PBEsol gives tetragonal HfHgGa2 [P4/mmm, tetragonal] a crystallographic density D_x of 12.04 g/cm3, an average nearest-neighbour interatomic distance of 2.909 Å, a cell length a of 4.235 Å, a unit-cell edge length c of 3.988 Å and a Hg-site bond length averaged over the 12 nearest neighbours of 2.937 Å. r2SCAN gives V2MnPd9 [P4/mmm] a total magnetic moment per atom of 0.58 μB per atom. r2SCAN gives orthorhombic Sc8In2AlGa [Imm2, orthorhombic] (+4.5% biaxial strain in the (100) plane, other dimensions held) a calculated band gap of 0.00 eV. HSE06 predicts that monoclinic Ba2SiTeSe3 [P21/m, monoclinic] has a heat of formation of -1.56 eV per atom. PBEsol gives MnP-type RhAs (+1.6% uniaxial strain along [001]) an atomic volume of 15.4 Å3/atom. Experimentally, unstrained RhAs (Pnma) has a volume of 15.09 Å³/atom (diffraction). HSE06+D3(BJ) predicts that monoclinic LiH4PCO3 [P21/c, monoclinic] (+2.4% uniaxial strain along [010], other dimensions held) has a calculated band gap of 7.55 eV. HSE06+D3(BJ) predicts that triclinic C12H10Cl2ZnN2O4 [P-1, triclinic] (on the lattice of C12H10Cl2HgN2O4) has a calculated lowest direct bandgap of 4.077 eV and a hole conductivity effective mass (directional harmonic mean) of 3.480 m0. LDA predicts that cubic Cr6InSi [Pm-3, cubic] (-1% biaxial strain in the (001) plane) has a density of states within about 0.2 eV of the Fermi energy of 0.611 states/eV per atom. PBEsol predicts that orthorhombic Ba2AgAuIn [Pmmn, orthorhombic] has an atomic volume of 29.8 Å3/atom. PBEsol predicts that cubic KBaP [F-43m, cubic] (+2.4% biaxial strain in the (110) plane) has a strain energy E_s of 5.087 meV atom⁻¹ and an average in-plane stress (tensile positive) of 1.009 GPa. PBEsol predicts that rhombohedral ordered Cd0.8Zn0.2S [R3m, rhombohedral] has an atomic volume of 23.7 Å3/atom. PET-OMat-S (machine-learned potential) predicts that tetragonal Sc2Zn [I4/mmm, tetragonal] (remark: without LO-TO splitting) has a highest optical phonon frequency at Γ of 184 cm-1. HSEsol gives cubic ordered Ge0.5Si2.5N4 [F-43m, cubic] a calculated band gap of 4.76 eV. evGW0@r2SCAN gives C14H14F2N2OZn [P-1] a calculated lowest direct bandgap of 4.339 eV. LDA gives cubic CoGe [F-43m, cubic] (remark: doubtful: it includes the strain energy of another functional's geometry) a ΔE (vs. C2/m phase) of 830.8 meV atom⁻¹. PBEsol predicts that orthorhombic Sr3PbH2 [Cmcm, orthorhombic] has a bulk modulus B_0 of 29 GPa.